DFT results

GaB2N3 (Imm2), -1.6% biaxial strain in the (001) plane by DFT (PBEsol) => length of lattice vector a 2.680 Å, b-axis lattice constant 8.100 Å, c 4.005 Å, density 5.094 g/cc, mean nearest-neighbour distance 1.610 Å, minimum first-shell distance around N 1.544 Å
Na₂Mn₄Zn₂O₇ (P4₂/mnm, #136) by PBE+U => formation enthalpy -1.8 eV/atom
TiPt₂NiSi₄ (Pm, #6) by DFT (PBE) => formation enthalpy -0.5 eV/atom
h-BN by SCAN => calculated direct gap Eg,dir 4.028 eV [observed: BN (hexagonal layered, P63/mmc): smallest direct gap = 6.36 eV (film, 300 K, photocurrent excitation spectroscopy)]
HgZnTe2 (P3m1), +1% uniaxial strain along [0001] by DFT (PBEsol) => volume 31 Å³ per atom
Mn₃GaN (Pm3̄m, #221) by DFT (PBEsol) => magnetic moment per atom 0.6 μ_B/atom
Ba₂HfO₄ (I4/mmm, #139) by HSE06@PBE => calculated Eg 5.0 eV
monoclinic InSe by PBE+D3(BJ) => effective mass of electrons 0.20 m_0 [observed: InSe (phase not stated): electron mass = 0.143 m_e]
InGaO3 (R32) by DFT (PBEsol) => volume 11 Å³ per atom [observed: InGaO3 (P63/mmc): volume = 11.42 Å³/atom (diffraction)]
LaBiSc2O6 (P-3m1) by MACE-MPA-0 (machine-learned potential) => Voigt–Reuss–Hill shear modulus 53.44 GPa, polycrystalline Young's modulus (Hill) 141.2 GPa, elastic stiffness constant C11 194.8 GPa, elastic stiffness constant C12 109.4 GPa, elastic stiffness constant C13 95.96 GPa, elastic stiffness constant C33 193.1 GPa
RuO₂ (P4₂/mnm, #136), -2.4% biaxial strain in the (001) plane by DFT (PBEsol) => volume 10 Å³ per atom [observed: unstrained RuO2 (P42/mnm): volume = 10.46 Å³/atom (diffraction)]
Ti₄CN₃ (Pmmm, #47), at 12 GPa by r2SCAN meta-GGA => volume 9 Å³ per atom
CoPt (Pm3̄m, #221) by LAK (remark: without LO-TO splitting) => highest-frequency Γ mode without LO–TO splitting 161 1/cm
B1 PbSe by WC => volume 28 Å³ per atom [observed: volume = 28.45 Å³/atom (120 K, diffraction)]
BaMoP₂O₈ (C2/m, #12), +1.6% biaxial strain in the (001) plane, other dimensions held by PET-OMat-S (machine-learned potential) => strain energy 3.878 meV per atom, direction-averaged in-plane stress σip (positive for tension) 2.541 GPa
AgCuAl (R3m, #160) by DFT (PBEsol) => formation enthalpy 0.0 eV/atom